Calculated properties

- Zn2HgAsI3 in Pm, +0.8% biaxial strain in the (010) plane: r²SCAN volume 35.3 Å³/atom
- orthorhombic MgSiAsP in I212121: r²SCAN (remark: without LO-TO splitting) highest zone-center phonon frequency 464 cm-1
- monoclinic CuAu2FrSe2 in C2/m, at the lattice parameters of FrAu2CuS2: r²SCAN+D3(BJ) mean electronic relative permittivity 5.706, long-wavelength refractive index (mean over directions) 2.389
- trigonal TlPbCsCl6 in P312: mBEEF mean electron effective mass 1.83 m_e
- orthorhombic Al5GaP6 in C222: GGA-PBEsol volume 20.4 Å³/atom
- rhombohedral FeLaO3, +2.4% biaxial strain parallel to (0001), zero out-of-plane strain: r²SCAN net magnetic moment 1.00 μB/atom; vs experimental value: unstrained FeLaO3 (orthorhombic perovskite, Pnma): saturation moment per atom = 0.0088 μB (single crystal, in a saturating field, weak ferromagnetic moment of canted antiferromagnet, bulk)
- rhombohedral VS2 in R-3m: PBEsol+DMFT largest lasting moment of a d shell in the paramagnet 0.409 μB, largest instantaneous moment of a d shell 1.827 μB, mass enhancement of the quasiparticles 1.419
- LuHTeSe in Pm: rVV10 bulk modulus 25 GPa
- CdYAsSe in R3m: mBEEF volume 32.0 Å³/atom
- orthorhombic Nb2Ti in Cmmm: HSE volume 17.6 Å³/atom
- PtCu3 in Pm-3m: r²SCAN-L calculated band gap 0.00 eV; vs experimental value: band gap = 0 eV (ordered L1_2, metallic, no gap)
- rhombohedral ordered Cd0.5Zn0.5S in R3m, ε_[0001] = -2.4%, uniaxial: HSE calculated band gap 2.53 eV
- tetragonal Ga2CuLiSe4 in I-4: r²SCAN (remark: without LO-TO splitting) highest zone-center phonon frequency 367 cm-1
- monoclinic ordered Rb2PdAs1.5P0.5 in Pm: DSH calculated band gap 1.90 eV
- cubic Sc3CoN in Pm-3m: GGA-PBEsol (remark: without LO-TO splitting) highest zone-center phonon frequency 495 cm-1
- trigonal Mn3HgSe3Te in P3m1: HSE (remark: not the ground state) hole mass (harmonic mean over directions) 0.251 m_e, largest spin moment on one atom 4.640 μB
- cubic BiNiHf in F-43m, (110) biaxial strain, ε = -1.5%: GGA-PBEsol volume 19.4 Å³/atom
- tetragonal GaCuMg4 in I422, +3% biaxial strain parallel to (100), zero out-of-plane strain: r²SCAN mean distance to the nearest neighbour 2.777 Å, shortest distance from Cu to its first shell of neighbours 2.664 Å, longest distance from Cu to its first shell of neighbours 2.845 Å
- ZrTi2B6 in R-3m, on the lattice of Ti2GaB6: GGA-PBEsol lowest optical phonon at the zone centre (negative if imaginary) 304.3 cm⁻¹
- triclinic SnGe7Si4 in P1, (001) biaxial strain, ε = +0.8%: GGA-PBEsol (remark: without LO-TO splitting) highest zone-center phonon frequency 452 cm-1
- monoclinic Rh2Mg2Ge in C2/m: GGA-PBEsol density of states within about 0.4 eV of the Fermi level 0.426 states/eV per atom
- tetragonal ordered CuIn0.2Al0.8 in P4/mmm: HSE calculated band gap 0.00 eV
- cubic SnNi2Ta in Fm-3m: HSE calculated band gap 0.00 eV
- hexagonal Pt in P63/mmc: N12 volume 15.2 Å³/atom; vs experimental value: Pt (Fm-3m): volume = 15.09 Å³/atom (diffraction)
- hexagonal Al2Ni3Ca in P6/mmm, at p = 2 GPa: GGA-PBEsol (remark: doubtful) density of states within about 0.2 eV of the Fermi level 0.389 states/eV per atom
- monoclinic AlGaSe3 in Cc: WC hole mass (harmonic mean over directions) 1.022 m_e
- tetragonal ZnNi6Mo in P4/mmm: HSE (remark: without LO-TO splitting) highest zone-center phonon frequency 287 cm-1
- rhombohedral GaTi2N in R-3m: HSE formation energy -1.25 eV/atom
- Hf4TiS6Se4 in P3m1, +1% uniaxial strain along [1-100]: rVV10 calculated band gap 0.29 eV
- tetragonal RbCl2F in P4/mmm, ε_[100] = +0.5%, uniaxial: DFT-LDA volume 24.4 Å³/atom
- Z-phase CrTaN, (001) biaxial strain, ε = -0.75%: AM05 volume 10.7 Å³/atom
- rhombohedral Ga2Zn2Ba2Sr in R-3m: HSE (remark: doubtful: it includes the strain energy of another functional's geometry) formation energy -0.33 eV/atom